Computed values

| Compound | Space group | System | Method | Result | measured |
|---|---|---|---|---|---|
| ordered Ta0.5Nb0.5Ru | P4/mmm | zirconium incorporated on the tantalum sublattice (ZrTa), 1 of 8 replaced | DFT-PBE | lattice constant a 3.076 Å; lattice constant c 6.819 Å; average distance from the impurity site to the 8 nearest atoms 2.741 Å; volume change per atom 0.376 % | - |
| Al4GeO8 | C2/m | Mg substituting for Al (6-fold site), 1 in 8 | DFT-PBEsol | lattice constant a 11.81 Å; unit cell dimension b 2.956 Å; lattice constant c 9.215 Å; average distance from the impurity site to the 6 nearest atoms 2.044 Å; volume change per atom 2.296 % | - |
| TaNb2C3 | Immm | - | DFT-PBEsol | lattice constant a 3.142 Å; unit cell dimension b 4.446 Å; lattice constant c 9.429 Å; ρ_calc 10.16 g/cm³; nearest-neighbor distance averaged over all atoms 2.215 Å; minimum interatomic distance 2.208 Å | - |
| ZrSSe | Imma | chlorine incorporated on the selenium sublattice (ClSe), 1 of 8 replaced | DFT-r2SCAN | lattice constant a 7.419 Å; unit cell dimension b 7.658 Å; lattice constant c 10.57 Å; average distance from the impurity site to the 3 nearest atoms 2.734 Å; volume change per atom -0.823 % | - |
| ordered Ga0.5Al0.5N | P3m1 | carbon incorporated on the nitrogen sublattice (CN) (next to 1 Al and 3 Ga), 1 of 18 replaced | DFT-PBEsol | lattice constant a 3.146 Å; lattice constant c 5.132 Å; average distance from the impurity site to the 4 nearest atoms 1.952 Å; volume change per atom 0.737 % | - |
| ScGe2SbTe5 | P3m1 | bismuth incorporated on the tellurium sublattice (BiTe) (next to 3 Sb), 20% Bi-doped | rev-vdW-DF2 | lattice constant a 4.180 Å; lattice constant c 17.53 Å; average distance from the impurity site to the 3 nearest atoms 2.963 Å; volume change per atom 0.976 % | - |
| PdCd3 | Pm-3m | - | DFT-PBEsol | lattice constant a 4.161 Å | - |
| SnSiC2 | I-42d | Pb substituting for Sn, 1 in 8 | DFT-PBE | lattice constant a 4.759 Å; lattice constant c 9.333 Å; average distance from the impurity site to the 4 nearest atoms 2.262 Å; volume change per atom 0.800 % | - |
| CdZn2Te3 | P3m1 | - | DFT (LDA) | lattice constant a 4.336 Å; lattice constant c 10.70 Å; ρ_calc 5.968 g/cm³; nearest-neighbor distance averaged over all atoms 2.628 Å; minimum interatomic distance 2.597 Å | - |
| Al3As2Bi | I-4m2 | - | DFT-PBEsol | lattice constant a 4.167 Å; lattice constant c 17.68 Å; ρ_calc 4.758 g/cm³; nearest-neighbor distance averaged over all atoms 2.523 Å; minimum interatomic distance 2.490 Å | - |
| SnSi5C4Ge2 | P3m1 | - | DFT-PBE | lattice constant a 3.395 Å; lattice constant c 17.48 Å | - |
| theta-Al2Cu | - | - | DFT-PBEsol | lattice constant a 5.998 Å; lattice constant c 4.829 Å | a = 6.06, c = 4.87 Å (θ) |
| HfZrS2Te2 | P3m1 | - | PBE+D3(BJ) | lattice constant a 3.759 Å; lattice constant c 12.44 Å | - |
| spinel CdGa2O4 | Fd-3m | Zn substituting for Ga, 1 in 8 | DFT-PBE | lattice constant a 8.770 Å; average distance from the impurity site to the 6 nearest atoms 2.116 Å; volume change per atom 0.591 % | - |
| Ba2PdO3 | Immm | - | DFT-PBE | lattice constant a 3.884 Å; unit cell dimension b 4.151 Å; lattice constant c 13.44 Å; ρ_calc 6.577 g/cm³; nearest-neighbor distance averaged over all atoms 2.281 Å; minimum interatomic distance 2.076 Å | a = 3.836, b = 4.08, c = 13.335 Å (powder X-ray diffraction, on the paper's own axes) |
| Ge3SSeTe | P3m1 | - | DFT-PBEsol | lattice constant a 3.964 Å; lattice constant c 9.643 Å; ρ_calc 5.777 g/cm³; nearest-neighbor distance averaged over all atoms 2.762 Å; minimum interatomic distance 2.695 Å | - |